Computed values

As measured, Cr7C3 (Pnma) has a volume of 9.63 Å³/atom (diffraction). With r2SCAN meta-GGA, we obtain for Cr7C3 (Pnma, No. 62) a cell volume per atom of 9.3 Å³ per atom.